Computed values

Hg2TeS (R-3m); r2SCAN; D_calc: 9.422 g/cm3; mean NN distance: 2.867 angstrom; lattice parameter a: 4.090 angstrom; mean Hg-site bond distance (CN = 6): 2.916 angstrom
IrRhCo2 (R-3m); vdW-DF2; N(E) within ~0.2 eV of EF: 1.584 states/eV per atom; average vF: 3.102 10⁵ m/s; near-EF spin polarization: -32.86 %; maximum site-projected spin moment: 1.878 μB
B19 TiPt (Pmma); LAK (remark: doubtful: it includes the strain energy of another functional's geometry); E_f: -0.98 eV atom⁻¹
NbSbI (R3m); PBE+D3(BJ); N(E) within ~0.2 eV of EF: 0.998 states/eV per atom; average vF: 2.623 10⁵ m/s
Sn3Ge3N8 (Pm); LDA; computed minimum direct energy gap: 0.929 eV
yuanjiangite (AuSn); PBEsol; lattice parameter a: 4.336 angstrom; unit-cell parameter c: 5.532 angstrom; D_calc: 11.64 g/cm3; mean NN distance: 2.813 angstrom; closest interatomic contact involving gold: 2.766 angstrom [observed: a = 4.323, c = 5.523 Å (NiAs (B8) type, powder, X-ray diffraction), density 11.6 g/cm³ (NiAs type)]
VW2SiGe5 (Cm); PET-MAD-S 1.6 (machine-learned potential); volume per atom: 14.5 Å³ per atom
WMo3S7Se (P3m1), -1.5% uniaxial strain along [1-100]; PBE+D3(BJ); volume per atom: 17.4 Å³ per atom
V2MoS6 (P42/mnm), at 5 GPa; r²SCAN+rVV10; N(E) within ~0.4 eV of EF: 0.662 states/eV per atom
MgZn7S8 (P3m1), +2% biaxial strain in the (0001) plane; PBE; average electron effective mass: 0.18 m₀
CoIn3 (P42/mnm), -1.5% biaxial strain in the (001) plane; PBEsol; volume per atom: 19.8 Å³ per atom [observed: unstrained CoIn3 (P42/mnm): volume 20.68 Å³/atom (diffraction)]
InTe2 (P-3m1), -2% biaxial strain in the (001) plane; PBE; N(E) within ~0.2 eV of EF: 0.598 states/eV per atom; E_strained − E_unstrained: 5.130 meV atom⁻¹; avg. in-plane stress (+ = tension): -1.272 GPa
SrLaFe4O7 (C2); PBE+U; net magnetization: 0.00 Bohr magnetons per atom
C5Si7 (P3m1), at 3 GPa; PET-OMAD-S (machine-learned potential); volume per atom: 11.4 Å³ per atom
rhombohedral Al4C3 (R-3m), +3% biaxial strain in the (0001) plane, other dimensions held; PBE; min. optical phonon freq. at Γ (imag. as negative): 170.3 cm^-1
FeNiI4 (C2/m); vdW-DF-cx; net magnetization: 1.00 Bohr magnetons per atom
GeSiO4 (Cmmm), -1.2% uniaxial strain along [001]; PBEsol; longest Ge–neighbour distance in the first coordination sphere: 1.933 angstrom; mean strain normal to the load axis: 0.392 %
SnSSe, 2D sheet, -1.5% uniaxial strain in its plane, at right angles to a shortest lattice vector; HSE06@PBE; computed VBM–CBM gap: 1.46 eV
TlPbI3 (Pm-3m); r2SCAN; E_f: -0.75 eV atom⁻¹
CdI2 (R3m); r²SCAN+D4 (remark: doubtful: it includes the strain energy of another functional's geometry); E_f: -0.94 eV atom⁻¹ [observed: CdI2 (hexagonal): formation enthalpy -203.3 kJ/mol (298 K)]
Au3Cu5O4 (C2); PBEsol; E_f: -0.23 eV atom⁻¹
Sr5Mo5Si6 (Cm); HSE06 (remark: doubtful: the step to a band edge, which was taken from another method's bands, may not hold here); computed VBM–CBM gap: 0.00 eV
MgYGaO4 (I4mm); PBE (remark: without LO-TO splitting); maximum zone-center phonon frequency (no LO-TO splitting): 748 cm^-1
In2GaAl3Sb6 (Cm); LDA; volume per atom: 30.2 Å³ per atom
BaSrZr2O6 (Imm2), at 8 GPa; PBEsol; volume per atom: 13.5 Å³ per atom
ScGa2In3N6 (C2/m); r2SCAN; shortest Ga–X distance (X in the first shell): 2.156 angstrom; longest Ga–neighbour distance in the first coordination sphere: 2.202 angstrom
trigonal Ge2Sb2Te5, -2% uniaxial strain along [11-20]; HSE06@PBE; computed minimum direct energy gap: 0.375 eV [observed: unstrained Ge2Sb2Te5 (hexagonal, P-3m1): optical gap 0.5 eV]
PdS2 (Pbca); vdW-DF-cx; N(E) within ~0.4 eV of EF: 0.210 states/eV per atom
Pb2Sn4S3Se3 (P2/m), -0.8% biaxial strain in the (001) plane; PBEsol; longest Sn–neighbour distance in the first coordination sphere: 2.929 angstrom; out-of-plane strain ε⊥ for the (001) orientation: 0.869 %
VNbCN (R3m), -2.4% biaxial strain in the (0001) plane; WC; N(E) within ~0.2 eV of EF: 0.422 states/eV per atom; average vF: 4.755 10⁵ m/s
BaSr3Pb4 (Cm), -1% biaxial strain in the (001) plane; PET-MAD-S 1.6 (machine-learned potential); volume per atom: 37.7 Å³ per atom
HfPtS4 (P2/m), -0.75% biaxial strain in the (100) plane; PBE+D3(BJ); volume per atom: 19.6 Å³ per atom